compound; symmetry; case; method; remark; valence band maximum below the vacuum level [eV]; measured
BiSbS3; Cm; two-dimensional (2D) nanosheet, 2 layers thick; PBE+D3; doubtful; 6.10; -
B1 rubidium chloride; -; (001) slab, 9.8 Å thick layer; r2SCAN+D3(BJ); -; 6.34; -
ordered Mo0.5W0.5S2; C2/m; two-dimensional (2D) nanosheet, 3 layers thick; vdW-DF-C09; -; 5.26; -
pseudobrookite magnesium dititanate; -; (001) slab, 15.2 Å thick layer; GGA-PBE; -; 6.11; -
ordered AlSe0.5S0.5; P63mc; two-dimensional (2D) nanosheet, 1-layer slab; PBE+D3; doubtful; 6.01; -
Sr2HfSnO6; I4/m; (100) slab, 5.6 Å thick layer; LDA; -; 5.70; -
SnBiSbTe4; R3m; two-dimensional (2D) nanosheet, 2 layers thick; HSEsol; doubtful; 5.05; -
zinc-blende Si0.5Ge0.5; -; (110) slab, H-capped slab of thickness 7.9 Å; PW91; -; 4.63; -
InCu3O2; R-3m; (0001) slab, 13.1 Å thick layer; GGA-PBE; -; 4.37; -
indium(II) sulfide (InS); -; two-dimensional (2D) nanosheet; HSE; -; 6.89; -
CuPt-ordered In0.5Ga0.5P; R3m; (11-20) slab, 8.1 Å thick layer; HSE06@PBE; -; 5.70; -
α-gallium sesquioxide; R-3c; (0001) slab, 4.5 Å thick layer; HSE06@PBE; -; 7.33; -
B3 aluminium antimonide; -; (110) slab, 13.1 Å thick layer; HSE06@PBE; -; 5.15; ionisation energy = 5.22 eV ((110) face)
In2NP; P3m1; (11-20) slab, 7.8 Å thick layer; WC; -; 5.25; -
SbBiSeTe2; R3m; sheet, 3 layers; PBE+D3(BJ); doubtful; 4.76; -
rutile-type zirconium(IV) oxide; P42/mnm; (100) slab, 9.7 Å thick layer; r²SCAN; -; 7.87; -